Computed values

Compound & Space group & System & Method & Remark & Result & experiment \\
\hline
GeCSi₆ & Pm, monoclinic & - & PBEsol & - & V/N 17 Å3/atom & - \\
lithium tantalum niobium oxide Li₂TaNbO₆ & R3, rhombohedral & - & PBE & - & V/N 11 Å3/atom & - \\
titanium carbide Ti₈C₅ & R-3m, rhombohedral & Bᵢ (q = 0), 26-atom host supercell & PBE & - & maximum change in position of a host atom 0.077 angstrom & - \\
wurtzite AlP & P6₃mc, hexagonal & Fᵢ (q = 0), supercell of 36 atoms, under phosphorus-rich conditions & WC & doubtful: it includes the strain energy of another functional's geometry & formation enthalpy -2.1 eV & - \\
lanthanum iridium phosphide LaIrP & I4₁md, tetragonal & - & PBEsol & - & lattice parameter a 4.119 angstrom; unit cell dimension c 14.21 angstrom; density ρ 9.978 g cm⁻³; ⟨dNN⟩ 2.609 angstrom; shortest interatomic distance 2.372 angstrom & a = 4.149, c = 14.278 Å (X-ray diffraction) \\
calcium cobalt nickel arsenide CaCoNiAs₂ & I-4m2, tetragonal & (100) surface, 8.0 Å slab & PBEsol & - & N(E) within ~0.2 eV of EF 0.659 states/eV per atom; spin polarisation near the Fermi level -3.01 % & - \\
Rb₂SbCl₆ & Fm-3m, cubic & S_Cl, substitution level 1/24 & PBE+D3(BJ) & doubtful: it includes the strain energy of another functional's geometry & substitutional energy 1.9 eV & - \\
SnSiO₄ & Cmmm, orthorhombic & N_O (4-fold site), 25% N-doped & mBJ & - & computed largest eigenvalue gap in the neighborhood of the Fermi level 3.864 eV; computed E_gap (HOMO-LUMO) 3.864 eV & - \\
indium aluminum sulfide InAlS₃ & P6₃/mmc, hexagonal & Sn_In, 12.5% Sn-doped & HSE06 & - & computed E_gap (HOMO-LUMO) 0.000 eV & - \\
tungsten titanium silicide WTiSi₂ & P-6m2, hexagonal & Ga_Si, 5.56% Ga-doped & r2SCAN & - & N(E) within ~0.4 eV of EF 0.468 states/eV per atom & - \\
rubidium thallium oxide RbTlO & P4/nmm, tetragonal & (100) surface, 12.7 Å slab & PBEsol & - & computed electronic band gap 0.5 eV & - \\
Mo & - & Ni_Mo, substitution level 1/32 & r2SCAN & - & N(E) within ~0.4 eV of EF 0.661 states/eV per atom & - \\